First-principles data

formula, space group, case, functional, formation energy [eV/atom], measured
NaTe, P63/mmc, -, GGA-PBE, -0.7, NaTe (phase not stated): formation enthalpy = -173.3 kJ/mol
NaInF4, No. 141, -, r²SCAN, -2.9, -
titanium monohydride, No. 119, -, GGA-PBEsol, -0.4, -
CuCdF4, I4/mcm, -, r²SCAN, -2.2, -
K4Fe3F12, No. 166, -, HSE06, -2.8, -
Lu7Ru2Te2, No. 44, without spin polarization, r²SCAN, -0.8, -
PaUO4Cl2, No. 2, -, r2SCAN+rVV10, -3.3, -
Tl3CrO4, No. 44, -, r2SCAN+U, -1.3, -
(POCl3)(Cl2), R3m, -, r2SCAN+D4, -0.9, -
CsNiO2, No. 46, -, r2SCAN+rVV10, -1.3, -
zirconium(IV) molybdate, No. 15, -, r2SCANh, -2.5, -
V2F9, No. 1, -, r2SCANh, -3.0, -
BaSr3MgSe5, R3m, -, r²SCAN, -2.1, -
PON, I212121, no spin, r²SCAN, -1.3, "PON (alloy, I-42d): formation enthalpy = -371.7 kJ/mol (298 K, high-temperature solution calorimetry in sodium molybdate melt)"
CsAuAs2, No. 12, -, r2SCAN+rVV10, -0.4, -
SrCa2WO6, No. 146, -, r²SCAN, -3.0, -
NaMn(CO3)2, No. 2, -, r2SCAN+U, -1.8, -
Cs4FeN2I2, No. 71, -, r2SCAN+rVV10, -0.8, -
NiAs-type cobalt monoselenide, No. 194, -, r²SCAN, -0.2, formation enthalpy = -14.6 kcal/mol (298 K)
RbNp3O8, No. 8, -, r²SCAN, -3.1, -
Ta3Ni4Ga5, P-43m, -, r2SCAN+rVV10, -0.3, -
K2PbBi3, No. 194, -, r²SCAN, -0.4, -
Fe9Co4Si3, No. 215, -, r²SCAN, -0.2, -
TiFe2Co, F-43m, -, r²SCAN, -0.2, -